Simulation summary

W3VS8 (Imm2), uniaxial strain ∥ [100]: +1% by GFN1-xTB (tight binding) → computed band gap E_g 0.0 eV
Fe2Si (diiron silicide) (P63/mmc) by LAK → computed band gap E_g 0.0 eV
CdZnO2 (R3m) by HSE03 → computed band gap E_g 1.2 eV
W2V2S5Te3 (Cm), biaxial ε_∥ = +1.2%, (100) plane by rev-vdW-DF2 → computed band gap E_g 0.0 eV
KLaMoO4 (P4/nmm) by HSE06 → computed band gap E_g 0.0 eV
HfVRe (Imma), uniaxial strain ∥ [100]: +1% by PBEsol → computed band gap E_g 0.0 eV
zinc-blende InP (F-43m), -2% biaxial strain in the (001) plane by HSE06@PBE → computed band gap E_g 1.1 eV; vs observed: unstrained InP (zincblende, F-43m): band gap 1.29 eV (300 K)
GeS (germanium monosulfide) (R3m) by GW (G0W0@PBE) → computed band gap E_g 0.6 eV; vs observed: GeS (orthorhombic layered alpha-GeS, Pnma): band gap 1.56 eV (300 K, optical absorption)
wurtzite SiGe (P63mc), -2.4% biaxial strain in the (11-20) plane by PBEsol → computed band gap E_g 0.0 eV; vs observed: Si0.5Ge0.5 (alloy, amorphous): optical gap 1.43 eV (film, hydrogenated a-Si,Ge:H, about 50 at.% Ge, magnetron sputtered, Tauc plot)
NbGe2 (niobium digermanide) (Cmcm) by PBE → computed band gap E_g 0.0 eV; vs observed: NbGe2 (CrSi2 type, P6222): band gap 0 eV (metallic, no gap)
4H-SiC (P63mc), at 9 GPa by HSE06@PBE → computed band gap E_g 3.2 eV; vs observed: SiC (4H, P63mc) at ambient pressure: band gap 3.26 eV (300 K)
MgCd7Se3Te5 (Cm) by HSE06@PBE → computed band gap E_g 1.3 eV
WNBr, two-dimensional crystal by r2SCAN → computed band gap E_g 0.0 eV
TiSn (P-6m2) by PBEsol → computed band gap E_g 0.0 eV
TaNb3N4 (P-6m2) by rSCAN → computed band gap E_g 0.0 eV
MgCdZnO3 (Cm), shear strain of +3% between the [010] and [001] directions by HSE03 → computed band gap E_g 2.2 eV
SnWS5 (I4mm) by r2SCAN → computed band gap E_g 0.0 eV
In2GaAlAs4 (Pmm2), shear strain of +2.4% between the [100] and [001] directions by LDA → computed band gap E_g 0.3 eV
CdSn2SSe2 (P3m1) by LDA → computed band gap E_g 0.0 eV
MgCdZn2O4 (C2), Amm2 order by PBE (remark: doubtful: it relaxed to a cell whose proportions differ from the given one's by over 8%) → computed band gap E_g 0.7 eV
LaYO3 (lanthanum yttrium oxide) (P3m1), 7.5 GPa by rSCAN → computed band gap E_g 4.5 eV
ZnSiO3 (zinc metasilicate) (R-3), fixed ZnGeO3 cell by HSE06@PBE → computed band gap E_g 4.3 eV
TiOF (R-3m), +1% biaxial strain in the (0001) plane by PBEsol → computed band gap E_g 0.0 eV
antiperovskite lithium oxychloride, biaxial ε_∥ = +2.25%, (111) plane by PBE → computed band gap E_g 4.8 eV
Tl6Sb5Bi (P-4m2) by r2SCAN → computed band gap E_g 0.0 eV
MgZnO2 (C2/m) by HSE06@PBE → computed band gap E_g 4.0 eV; vs observed: MgZnO2 (alloy, P63mc): band gap 4.5 eV (film)
orthorhombic barium indate, uniaxial strain ∥ [100]: +2% by LAK → computed band gap E_g 1.6 eV; vs observed: Ba2In2O5 (Ima2): optical gap 2.94 eV (at an unstated temperature, by diffuse reflectance spectroscopy, on a polycrystal)
W4SSe7 (P3m1), uniaxial strain ∥ [1-100]: +2.4% by HSE06@PBE → computed band gap E_g 1.1 eV
LuNbO4 (lutetium niobate) (P-4m2) by PBE → computed band gap E_g 1.4 eV
PbSiCSn (R3m), fixed GeSiCSn cell by LAK → computed band gap E_g 0.0 eV
FeMn3 (Pm-3m) by r2SCAN (remark: doubtful) → computed band gap E_g 0.0 eV
Sn3GeO8 (Immm), shear strain of +0.75% between the [010] and [100] directions by HSE06@PBE → computed band gap E_g 2.4 eV